## RbTaO3 (Amm2)
GW (G₀W₀@LDA) results
calculated energy band gap: 4.00 eV

## perovskite MgKF$_3$, +3% strain applied along the [110] axis
HSE06@PBE results
calculated energy band gap: 9.39 eV

## tetragonal ZrGeO$_4$ (I$\bar{4}$m2)
GW (G₀W₀@PBE) results
calculated energy band gap: 4.88 eV

## rhombohedral Cd$_2$SeTe (R3m)
PBE0@PBE results
calculated energy band gap: 1.61 eV

## tetragonal IrNiRuTi (P4mm), same cell size and shape as TiRuNiAl
LAK results
calculated energy band gap: 0.00 eV

## PbSe, sheet, on the lattice of SnSe
DFT-PBEsol results
calculated energy band gap: 0.97 eV

## orthorhombic Hf$_2$ScKO$_6$ (Amm2)
PBE0 results
calculated energy band gap: 5.94 eV

## CdHg2Te3 (Imm2)
PBE0 results
calculated energy band gap: 0.98 eV

## bixbyite Al2O3 (Ia-3)
DFT-r2SCAN results
calculated energy band gap: 6.02 eV
experiment: Al2O3 (α, R-3c): band gap = 8.7 eV (single crystal)

## tetragonal LaGe$_2$TaO$_8$ (I$\bar{4}$m2)
HSE06@PBE results
calculated energy band gap: 4.83 eV

## rock salt MgSe (Fm$\bar{3}$m)
GW (G₀W₀@PBE) results
calculated energy band gap: 2.97 eV
experiment: MgSe (zinc blende, F-43m): band gap = 4.05 eV (300 K)

## monoclinic PtTiS$_4$ (C2/m), same cell size and shape as ZrPtS$_4$
DFT-HSE06 results
calculated energy band gap: 1.15 eV

## orthorhombic Sn$_2$PbSrO$_6$ (Pmn2$_1$), same cell size and shape as SrPbRu$_2$O$_6$
DFT-r2SCAN results
calculated energy band gap: 2.69 eV

## trigonal Sn$_2$SSe$_3$ (P3m1)
r²SCAN+D3(BJ) results
calculated energy band gap: 0.81 eV

## KRbAl2Ge2O8 (P3), +3% biaxial strain in the (0001) plane, other dimensions held
DFT-PBEsol results
calculated energy band gap: 3.46 eV

## tetragonal TiZrPb$_2$O$_6$ (I4mm), (001) in-plane biaxial strain of +0.75%
WC results
calculated energy band gap: 2.16 eV

## Rb2ZnPtCl6 (P-3m1)
DFT-HSE06 results
remark: doubtful: a missing or small moment may come from starting with too little spin, or none
calculated energy band gap: 0.00 eV

## α-quartz SiO2 (P3221), +0.5% biaxial strain in the (0001) plane
DFT-PBE results
calculated energy band gap: 6.07 eV
experiment: unstrained SiO2 (quartz, P3121): band gap = 9.0 eV (approximate)

## orthorhombic GaIn$_3$P$_4$ (Pmm2), (001) in-plane biaxial strain of +3%
DFT-r2SCAN results
calculated energy band gap: 0.97 eV
experiment: In0.75Ga0.25P (P63mc): band gap = 1.6 eV (nanostructure, 10 K, photoluminescence assigned to band-to-band emission)

## orthorhombic Ge$_2$Si$_3$ (Imm2), +1% strain along the [001] axis, no transverse cell relaxation
DFT-PBEsol results
calculated energy band gap: 0.34 eV

## tetragonal HfSiO$_4$ (P$\bar{4}$m2)
GW (G₀W₀@PBE) results
calculated energy band gap: 3.79 eV
experiment: HfSiO4 (amorphous): band gap = 6.0 eV

## Cd4Si3GeN8 (P1)
WC results
calculated energy band gap: 1.41 eV

## ordered In0.6Al0.2Ga0.2As (Cm)
HSE06@PBE results
calculated energy band gap: 0.85 eV

## monoclinic Zn$_4$CdMgO$_6$ (P2/m), (001) in-plane biaxial strain of -0.8%
DFT-PBEsol results
calculated energy band gap: 0.65 eV

## Si
DFT-PBE results
calculated energy band gap: 0.61 eV
experiment: band gap = 1.1 eV (bulk)

## trigonal InGaNSb (P3m1), at 0.5 GPa
rVV10 results
calculated energy band gap: 0.00 eV

## monoclinic FeOsSb$_3$As (Pm), +3% strain along the [010] axis, no transverse cell relaxation
DFT-r2SCAN results
calculated energy band gap: 0.00 eV

## tetragonal TiSnBa$_2$O$_6$ (P4/mmm), +3% strain applied along the [100] axis
revPBE results
calculated energy band gap: 1.62 eV

## WMoO6 (Amm2)
revPBE results
calculated energy band gap: 1.39 eV

## 2H-WTe$_2$
B3LYP results
calculated energy band gap: 1.75 eV
experiment: WTe2 (1T', 6-layer polytype): band gap = 0.06 eV (quantum spin Hall monolayer on bilayer graphene/6H-SiC, scanning tunneling spectroscopy)

## K2Te (Fm-3m)
DFT-PBE results
calculated energy band gap: 2.18 eV

## rhombohedral InAlPAs (R3m), +1.6% equibiaxial strain in (11$\bar{2}$0), other strain components zero
DFT (LDA) results
calculated energy band gap: 0.57 eV